First-principles data

GGA-PBEsol run on alpha-quartz SiO2 (P3221), at 3 GPa (remark: doubtful) finished: direction-averaged hole mass mh (harmonic mean) = 3.139 m_e
GGA-PBE run on cubic PZO finished: volume per atom = 14.8 A^3/atom [experiment: PbZrO3 (Pbam): volume = 14.27 Å³/atom (100 K, diffraction)]